DFT results

orthorhombic CaLaRhCu in Amm2 by optB88-vdW => mean density of states in a window of roughly ±0.2 eV centred on E_F 0.615 states/eV per atom, average electron speed at the Fermi level 3.972 10⁵ m/s
tetragonal Ru2CuAl in P4/mmm by DFT-LDA => bulk modulus 246 GPa
tetragonal Ba2Ca2P2O in I4/mmm by r2SCAN meta-GGA => E_form -1.91 eV/atom
orthorhombic Ca3TaN3 in Cmcm by HSE06 hybrid DFT => calculated bandgap 1.22 eV
cubic LiTiIrSn in F-43m by RPA@r2SCAN => E_form -0.74 eV/atom
tetragonal Ti3Ru2Au in P4/mmm by PET-OMAD-S (machine-learned potential) (remark: without LO-TO splitting) => highest Γ-point phonon frequency 315 cm^-1
orthorhombic CsLiTa2O6 in Pmm2 by TASK (remark: doubtful) => orientationally averaged effective hole mass (harmonic average) 2.119 m₀
cubic CdHg3O4 in Pm-3m by DFT (PBEsol) => mean density of states in a window of roughly ±0.4 eV centred on E_F 0.276 states/eV per atom, highest zone-center phonon frequency of the computed cell 325.6 cm^-1
palmierite-type Ba3Nb2O8, (0001)-plane biaxial strain: -0.8% by SevenNet-l3i5 (machine-learned potential) => volume per atom 18.0 Å^3/atom [experiment: unstrained Ba3Nb2O8 (R-3m): volume = 17.29 Å³/atom (diffraction)]
hexagonal LaAgCuAl3 in P-6m2, lattice fixed to that of LaAgCuZn3 by r2SCAN meta-GGA => bulk resistivity × MFP, c direction 26.27 10⁻¹⁶ Ω m²
rhombohedral Ba2Rh2Si in R-3m by r2SCAN meta-GGA => D_calc 5.580 g cm⁻³, average nearest-neighbor distance 2.768 Å, cell length a 4.185 Å, lattice parameter c 29.93 Å, mean distance between the silicon site and the 6 closest atoms 2.491 Å
monoclinic La6Sb3Se2S in C2/m by DFT-LDA => mean density of states in a window of roughly ±0.4 eV centred on E_F 0.491 states/eV per atom
MgNb2O6 in C2/m, on the lattice of MgV2O6 by HSE06 hybrid DFT => calculated min. direct gap 5.763 eV [experiment: unstrained MgNb2O6 (Pbcn): optical gap = 4.2 eV (single crystal, 15 K, optical absorption edge)]
hexagonal LaZnAs in P63/mmc by r2SCAN+D3(BJ) => E_form -0.99 eV/atom
monoclinic BaSr3Mg2AsP3 in Cm by HSE06 hybrid DFT (remark: doubtful: it includes the strain energy of another functional's geometry) => mixing enthalpy with respect to Cm BaSr3Mg2As4 and Cm BaSr3Mg2P4 0.786 meV per atom
rhombohedral Pb3SnS4 in R-3m by HSE06 hybrid DFT => volume per atom 26.1 Å^3/atom
tetragonal Sn5SSe2Te2 in I4mm, lattice fixed to that of Pb5SSe2Te2 by HSE06 hybrid DFT => calculated bandgap 0.56 eV
Ti2NbAl3 in Cmmm by AM05 => calculated bandgap 0.00 eV
trigonal TaZrS3Te in P3m1 by RPA@PBEsol (remark: doubtful: it includes the strain energy of another functional's geometry) => E_form -1.18 eV/atom
hexagonal SnZnS2 in P63mc by r2SCAN+rVV10 => orientationally averaged effective hole mass (harmonic average) 0.508 m₀
rhombohedral Ga5AlP2As4 in R3, ε = +3.6% along [1-100], all other strain components zero by HSE06 hybrid DFT => average nearest-neighbor distance 2.428 Å, shortest P nearest-neighbour distance 2.400 Å, longest P bond length in the first coordination shell 2.437 Å
tetragonal CaCoRuGe2 in I-4m2 by HSE06 hybrid DFT => lowest zone-centre optic mode frequency (negative when imaginary) 149.7 cm^-1
hexagonal TaWS4 in P-6m2 by BEEF-vdW => mean density of states in a window of roughly ±0.2 eV centred on E_F 0.417 states/eV per atom
trigonal MoRuIrO6 in P3m1, +1% (0001) biaxial strain, out-of-plane dimension fixed by r2SCAN meta-GGA => lowest zone-centre optic mode frequency (negative when imaginary) 147.2 cm^-1